Calculated properties

rhombohedral ZnSnO3 (space group No. 155), input structure: R3, No. 146 by HSE06@PBE → computed band gap 3.0 eV; vs experimental value: ZnSnO3 (R-3): optical gap = 3.7 eV (at an unstated temperature, by optical absorption)
monoclinic YGaAlN3 (space group No. 8) by LDA → hole conductivity effective mass (directional harmonic mean) 1.229 m_e
tetragonal Sr2ScNbO6 (space group No. 123) by r²SCAN (remark: doubtful) → electron band mass 0.46 m_e
monoclinic Ti3MoSi4 (space group No. 6) by r²SCAN (remark: doubtful: it includes the strain energy of another functional's geometry) → ΔEf -0.6 eV per atom